DFT results

crystal  space group  system  functional  V/N [A^3/atom]  experimental value
InGa₂B₂As₅  No. 160  under 1.5 GPa pressure  HISS+SOC  19.4  -
Sr₂TeBr₂  No. 166  -  HSE06+D3  37.7  -
ScAgTe₂  No. 156  -  SevenNet-0 (machine-learned potential)  30.0  -
CoIn₂  No. 123  -  PBEsol  18.8  CoIn2 (Fddd): volume 18.46 Å³/atom (diffraction)
MgY₂Co₂  No. 71  under 1.5 GPa pressure  rMS-RPBEl  19.5  -
KIrS2  P-3m1  -  HSE06  20.3  -
HfNb₃PdIn  No. 1  -  PET-OMat-S (machine-learned potential)  18.8  -
Na₂Li₂SnO₄  No. 12  -  SevenNet-l3i5+D3(BJ) (machine-learned potential)  11.8  -
RuPtGa₂  No. 123  -  PBEsol  13.9  -
Ba4SSe3  Pmmm  -  PBEsol  34.3  -
V₅Ru  No. 65  (100) plane strained biaxially by +1.5%  HISS+SOC  12.9  -
MgCdSnS₃  No. 156  (112̄0) plane strained biaxially by -0.5%  LDA  20.0  -
Na₂La₄Ta₂S₁₁O  No. 1  under 6 GPa pressure  r2SCAN  20.8  -
Mg₃HfPd₄  No. 123  -  r2SCAN  16.5  -
ε-TiO  -  -  MS2  10.3  TiO (Fm-3m): volume 9.11 Å³/atom (diffraction)
Nb5VAl2  I4/mmm  -  PBEsol  16.5  -